Computed values

dilithium tetraborate (I4$_{1}$cd, #110)
functional: PBE
remark: of the electrons alone, at long wavelengths
optical refractive index: 1.59
birefringence Δn: 0.0566
experiment: refractive index 1.612 (at 589 nm, middle principal value), size of the birefringence 0.055 (at 1014 nm)

CeNi2Al3 (P6/mmm)
functional: optB86b-vdW
cell length a: 5.263 Å
unit-cell parameter c: 4.021 Å
experiment: a = 5.329, c = 4.052 Å (polycrystal, powder X-ray diffraction)

Rh$_{2}$VSn (I4/mmm, #139)
functional: BLYP
cell length a: 4.160 Å
unit-cell parameter c: 7.488 Å
experiment: a = 4.062, c = 7.291 Å (diffraction)

chalcopyrite magnesium silicon phosphide (I$\bar{4}$2d, #122)
functional: r²SCAN+D3
cell length a: 5.699 Å
unit-cell parameter c: 10.123 Å
experiment: a = 5.72, c = 10.12 Å (chalcopyrite, 298 K)

scheelite calcium tungsten oxide
functional: HSEsol
shear modulus (isotropic average): 35.5 GPa
E (polycrystalline average): 93.4 GPa
ν (polycrystalline): 0.317
elastic stiffness c11: 153 GPa
elastic stiffness c12: 69.7 GPa
elastic stiffness c13: 46.8 GPa
experiment: shear modulus 37.18 GPa (tetragonal, 295 K, Hill average of single-crystal elastic constants), Young's modulus 96 GPa, Poisson's ratio 0.29, C11 146 GPa (tetragonal, single crystal, 298 K), C12 55.4 GPa (single crystal, 293 K), C13 50.4 GPa (single crystal, 293 K)

K$_{2}$EuSiSe$_{5}$ (P2$_{1}$/c, #14)
functional: optB86b-vdW
cell length a: 11.645 Å
length of lattice vector b: 9.772 Å
unit-cell parameter c: 8.800 Å
beta: 90.69 degrees

rutile-type chromium dioxide
functional: r²SCAN0
cell length a: 4.346 Å
unit-cell parameter c: 2.920 Å
experiment: a = 4.42, c = 2.92 Å (rutile)

hafnium indium carbide MAX phase
functional: PBE
P-wave velocity: 4.74 km s⁻¹
transverse sound velocity: 2.88 km s⁻¹
Θ$_{D}$: 362 K
experiment: Debye temperature 330 K (211 MAX phase, calorimetric)

ThS (Fm-3m)
functional: r²SCAN
cell length a: 5.724 Å
experiment: a = 5.67 Å (NaCl type)

Zr2SnC MAX phase (P63/mmc)
functional: BLYP
volume: 18.9 A^3/atom

potassium triniobate (Cmcm, #63)
functional: r²SCAN+D4
calculated direct band gap: 3.24 eV

potassium lead chloride (P2$_{1}$/c, #14)
functional: HSEsol
remark: it relaxed far from the starting structure
elastic stiffness c33: 39.8 GPa
elastic stiffness c44: 12.7 GPa
elastic stiffness c66: 14.9 GPa

zinc telluride
functional: HSE06
remark: without LO-TO splitting
ω$_{max}$(Γ): 174 cm^-1
experiment: highest zone-centre phonon 177 cm⁻¹ (zinc blende, single crystal, 300 K, off-resonance Raman)

blue vitriol (CuSO$_{4}$·5H$_{2}$O)
functional: MS2
net spin moment: 0.05 μ_B/atom

V$_{2}$GeC (P6$_{3}$/mmc, #194)
functional: HSE06+D3
ΔE$_{f}$: -0.62 eV/atom

boron subphosphide (R$\bar{3}$m, #166)
functional: BEEF-vdW
ΔE$_{f}$: -0.30 eV/atom
experiment: formation enthalpy -129.7 kJ/mol (298 K, from white phosphorus; uncertainty up to 25 kcal/mol; assumed Debye temperature used, vapour equilibrium)